First-principles data

Within LAK, In3 O6 Sc1 (R-3) is found to have a cell volume per atom of 13 A^3/atom.
Within GGA-PBEsol, Cu2ZnTiS4 (I-4) is found to have a C33 of 109.5 GPa, a C44 of 26.90 GPa, a Poisson's ratio (Voigt–Reuss–Hill average) of 0.387, a polycrystalline P-wave velocity of 5.302 km s⁻¹, a S-wave velocity of the polycrystalline material of 2.277 km s⁻¹ and an elastic-constant Debye temperature T_D of 290.5 K.
Within rVV10, simple cubic P (at 10 GPa) is found to have a density of electronic states g(E) within roughly 0.2 eV on either side of the Fermi level of 0.309 states/eV per atom and an average Fermi velocity of 15.74 10⁵ m/s.
MoP (P63/mmc) (-2% biaxial strain in the (0001) plane) was studied in DFT-LDA, where its lowest optical phonon frequency at Γ (imaginary shown as negative) equals 181.2 cm⁻¹.
Within r²SCAN, ordered Zr0.5Ti0.5O2 (Pmmm) is found to have a directionally averaged hole effective mass (harmonic mean) of 2.207 m_0.
Within LAK, B2Al3As4Sb (Imm2) (remark: doubtful) is found to have a m_e* of 0.21 m_0.
Ga3AlSe2S2 (P3m1) (+2.4% uniaxial strain along [1-100]) was studied in r²SCAN, where its calculated E_gap equals 1.6 eV.
Co1 Mo4 Ni1 Ru6 (Cm) (uniaxial [001] strain of +0.75%) was studied in GGA-PBEsol, where its density of electronic states g(E) within roughly 0.4 eV on either side of the Fermi level equals 1.032 states/eV per atom, its strain energy E_s equals 0.732 meV per atom and its longitudinal stress in uniaxial tension (+) or compression (−) equals 2.403 GPa.
Hf1 S1 Se1 (Pm) was studied in DFT-LDA (remark: doubtful: it includes the strain energy of another functional's geometry), where its heat of formation equals -1.5 eV/atom.
Within r2SCAN+D3(BJ), Zr3Pt4P4 (I-42m) is found to have a lowest optical phonon frequency at Γ (imaginary shown as negative) of 53.28 cm⁻¹.
Within vdW-DF-cx, Ba2 Ca1 Te3 (P-3m1) is found to have a C13 of 25.73 GPa, a C33 of 51.45 GPa, a C44 of 29.05 GPa, a Poisson's ratio (Voigt–Reuss–Hill average) of 0.253, a polycrystalline P-wave velocity of 3.463 km s⁻¹ and a S-wave velocity of the polycrystalline material of 1.993 km s⁻¹.
InGaAlSb3 (Cm) (+3% uniaxial strain along [001], other dimensions held) was studied in GGA-PBEsol (remark: without LO-TO splitting), where its ω_max(Γ) equals 295 cm⁻¹.
Ba2 Bi1 O6 P1 (Fm-3m) was studied in r²SCAN (remark: without LO-TO splitting), where its ω_max(Γ) equals 740 cm⁻¹.
Within GLLB-SC, β-PbO (Pbcm) (+1.6% uniaxial strain along [001], other dimensions held) (remark: doubtful) is found to have a directionally averaged hole effective mass (harmonic mean) of 4.585 m_0.
Within HSE, Cl1 N1 U1 (P4/nmm) (uniaxial [001] strain of +3%) is found to have a highest spin magnetic moment among all atomic sites of 1.572 Bohr magnetons.
In1 N2 Pb1 Ti4 (P-6m2) (ε_biax = -3.6% in the (0001) plane) was studied in DFT-LDA, where its density of electronic states g(E) within roughly 0.2 eV on either side of the Fermi level equals 0.568 states/eV per atom.
Within MACE-MPA-0 (machine-learned potential), Ba2 Mo1 Nb1 O6 (Fm-3m) (remark: not the ground state) is found to have a Voigt–Reuss–Hill shear modulus of 69.63 GPa, a Hill Young's modulus E_H of 179.9 GPa, a C11 of 255.0 GPa, a C12 of 88.78 GPa, a C44 of 61.85 GPa and a Poisson's ratio (Voigt–Reuss–Hill average) of 0.292.
Within HSE, Co1 Ir3 (I4/mmm) (uniaxial [001] strain of -1%) is found to have a density of electronic states g(E) within roughly 0.2 eV on either side of the Fermi level of 0.526 states/eV per atom, a spin polarization ratio near the Fermi energy of -18.67 % and a highest spin magnetic moment among all atomic sites of 2.263 Bohr magnetons.
Within r²SCAN, V2O5 (Pnma) is found to have a cell volume per atom of 13 A^3/atom. Measurements on V2O5 (Pmmn) find a volume of 12.65 Å³/atom (diffraction).
Au2 Li2 S1 Se1 (C2/m) (ε_biax = -0.5% in the (010) plane) was studied in GGA-PBEsol (remark: doubtful: two programs disagree under PBEsol), where its calculated E_gap equals 0.8 eV.
Nb4AlC2 (R-3m) was studied in PET-MAD-S 1.6 (machine-learned potential) (remark: without LO-TO splitting), where its ω_max(Γ) equals 618 cm⁻¹.
Br4 I2 Sn3 (P-3m1) (ε_biax = +2% in the (0001) plane) was studied in rev-vdW-DF2, where its strain energy E_s equals 2.301 meV per atom and its ⟨σ_∥⟩ (tension positive) equals 0.525 GPa.
Within MACE-MPA-0+D3(BJ) (machine-learned potential), O16 Se1 Sr2 Te1 V4 (C2/m) (uniaxial [100] strain of +1.5%) is found to have a strain energy E_s of 0.525 meV per atom and a longitudinal stress in uniaxial tension (+) or compression (−) of 0.744 GPa.
Within PET-OMAD-S (machine-learned potential), wadsleyite (Mg2SiO4) (Imma) (ε_biax = +2.4% in the (001) plane) is found to have a strain energy E_s of 11.02 meV per atom and a ⟨σ_∥⟩ (tension positive) of 7.176 GPa.
Al1 Ge1 Hf1 (Cmcm) was studied in PET-OMat-S (machine-learned potential), where its K_0 equals 108 GPa.
Ag2 Ga1 In1 Se1 Te3 (Cm) (Cm chemical order, 50% hetero-pairs) was studied in GGA-PBEsol, where its cell volume per atom equals 30 A^3/atom.
Within WC, Cr1 Fe1 Ta2 (Fm-3m) is found to have a density of electronic states g(E) within roughly 0.4 eV on either side of the Fermi level of 0.677 states/eV per atom.
Within PET-OMat-S (machine-learned potential), Au1 Ni1 S2 (P2/c) is found to have an elastic-constant Debye temperature T_D of 252.0 K.
Al1 Cd2 In3 O8 (R-3m) was studied in DFT-LDA (remark: doubtful: it includes the strain energy of another functional's geometry), where its heat of formation equals -1.9 eV/atom.
Ag1 Se2 Y1 (C2/m) was studied in GGA-PBEsol, where its calculated E_g (direct) equals 1.561 eV.
Within HSE, Ag1 Bi3 Cu3 (I4mm) is found to have a cell volume per atom of 21 A^3/atom.
In1 Sn1 Ti4 (P-6m2) was studied in LAK, where its cell volume per atom equals 19 A^3/atom.